Calculated properties

| formula | space group | system | theory | result | measured |
|---|---|---|---|---|---|
| Mg2CdY3Cu3 | No. 38 | -2.25% (001) biaxial strain, out-of-plane dimension fixed | MS-PBEl | N(E) within ~0.2 eV of E_F 0.750 states/eV per atom | - |
| Mn3Sn | No. 194 | +2.4% shear, axes [0001] and [1-100] | DFT (r2SCAN) | N(E) within ~0.2 eV of E_F 0.794 states/eV per atom; electron spin polarization in an energy window around E_F -53.54 %; maximum local spin moment 3.826 μB | unstrained Mn3Sn (P63/mmc): ordered moment 3 μB (for Mn, by neutron diffraction) |